DFT results

We ran GGA-PBE on Cu₄TiS₄ (I4̄2m, #121) (remark: doubtful: it includes the strain energy of another functional's geometry) and found that its ΔHf is -0.61 eV per atom.
When Hf₂ZrNbO₈ (Amm2, #38) (+1.5% uniaxial strain along [100]) is calculated with GGA-PBEsol, the volume is 10.8 A^3/atom.
When unstrained SrB2SnO6 (R-3) is measured, the volume is 11.82 Å³/atom (diffraction). When dolomite-type SrB₂SnO₆ (R3̄, #148) (+3% biaxial strain in the (0001) plane) is calculated with PET-MAD-S 1.6 (machine-learned potential), the volume is 12.1 A^3/atom.
When ordered ZnSe₀.₅S₀.₅ (P4̄m2, #115) (+2% biaxial strain in the (001) plane) is calculated with SCAN, the volume is 21.2 A^3/atom.
We ran SevenNet-l3i5 (machine-learned potential) on ThTi2O6 (C2/m) (+1% uniaxial strain along [001]) and found that its total energy per atom referenced to zero strain is 0.850 meV atom⁻¹ and its longitudinal stress in uniaxial tension (+) or compression (−) is 2.050 GPa.
In experiments on unstrained PbTe (rock salt, Fm-3m), the highest zone-centre phonon is 18 cm⁻¹ (5 K, optical spectroscopy). When rock-salt PbTe (+1.5% uniaxial strain along [001]) is calculated with GGA-PBE (remark: without LO-TO splitting), the maximum zone-center phonon frequency (no LO-TO splitting) is 27 cm⁻¹.
We ran GLLB-SC on CaCN₂ (R3̄m, #166) (+3% shear strain between [0001] and [1-100]) and found that its average electron effective mass is 0.62 m_0.
When Sn2SSe (P4/mmm) is calculated with SevenNet-0 (machine-learned potential), the lowest zone-center optical phonon frequency (negative if imaginary) is -121.7 cm⁻¹.